Computed values

La2PdAs2 (P63/mmc), at 1.5 GPa / vdW-DF-cx / volume: 24.5 Å³ per atom
RuCrSb2 (Pmc21) / PBEsol+DMFT / largest lasting moment of a d shell in the paramagnet: 3.020 μB / largest instantaneous moment of a d shell: 3.355 μB
CrAu2 (I4/mmm), -1.2% uniaxial strain along [001] / MACE-MPA-0 (machine-learned potential) / energy relative to the unstrained cell: 0.914 meV/atom / uniaxial stress, positive in tension: -1.436 GPa
C5H10N2Te2 (C2/c), at 6 GPa / HSE06+D3(BJ) / calculated smallest direct gap: 2.008 eV / hole mass (harmonic mean over directions): 0.650 m_e
titanium oxide Ti6O (P-31m), +2% uniaxial strain along [0001] / HSE06 / calculated band gap: 0.00 eV
Al5GaP5As (Pmm2) / SevenNet-l3i5 (machine-learned potential) / volume: 21.2 Å³ per atom
intermetallic Fe2RuNi2Cu (C2), spins up-up-down / LDA / largest spin moment on one atom: 1.862 μB / energy relative to the parallel start: 41.73 meV per Fe atom
Mg3Hg4Se2Te5 (R3m), -0.8% uniaxial strain along [0001] / BEEF-vdW / volume: 34.3 Å³ per atom
Cs2MgSnSe4 (I-42m), on the lattice of Cs2MgSnTe4 / PBEsol / calculated band gap: 1.64 eV
lanthanum nickel oxide LaNiO2 (R-3m) / PBEsol / calculated band gap: 0.00 eV
Nb2PdS4 (C2/m) / PET-MAD-S 1.6 (machine-learned potential) (remark: without LO-TO splitting) / top optical phonon: 373 cm⁻¹
lithium zinc germanide LiZnGe (P6_3/mmc) / PET-OMAD-S (machine-learned potential) / energy of formation: -0.22 eV per atom
hafnium titanium nickel antimonide Hf2Ti4NiSb (Pm), +1.6% biaxial strain in the (100) plane / r2SCAN / longest distance from Ti to its first shell of neighbours: 3.268 Å / strain normal to the (100) plane: -1.046 %
intermetallic Mn4FePtCo4 (P4mm) / HSE06 (remark: doubtful: the cell isn't fully relaxed) / volume: 13.8 Å³ per atom
intermetallic LuNiZn4 (F-43m) / PBEsol / volume: 14.8 Å³ per atom
barium ruthenium platinum oxide BaRuPtO6 (P-31c) / r2SCAN-L / density of states within about 0.4 eV of the Fermi level: 0.346 states/eV per atom / spin polarisation near the Fermi level: 73.03 % / largest spin moment on one atom: 1.374 μB
oxygen (O) (I4/mmm) / rev-vdW-DF2 / density of states within about 0.2 eV of the Fermi level: 0.406 states/eV per atom / mean Fermi velocity: 5.362 10⁵ m/s
Te3As4 (R-3m) / rev-vdW-DF2 / calculated band gap: 0.00 eV
Sn3Si2GeN8 (Cm), at 10 GPa / r2SCAN+D3(BJ) / static permittivity: 16.9
zinc silicate phase II, at 5 GPa / r2SCAN / volume: 11.0 Å³ per atom [measured: Zn2SiO4 (R-3) at ambient pressure: volume = 12.52 Å³/atom (diffraction)]
intermetallic NiAuCu2In8 (I4/mmm) / HSE06 / lowest optical phonon at the zone centre (negative if imaginary): 65.59 cm⁻¹
Ag2SiSeTe2 (Cmc2_1), -0.8% biaxial strain in the (100) plane / HSE06 / calculated smallest direct gap: 1.491 eV
Ni3Sn-type Ti3In, -0.5% biaxial strain in the (0001) plane / PBEsol / density of states within about 0.2 eV of the Fermi level: 0.994 states/eV per atom / energy relative to the unstrained cell: 1.158 meV/atom / mean in-plane stress, positive in tension: -1.212 GPa
lead cadmium mercury selenide PbCd2HgSe4 (Ama2) / GW (G0W0 from PBEsol) / calculated band gap: 1.24 eV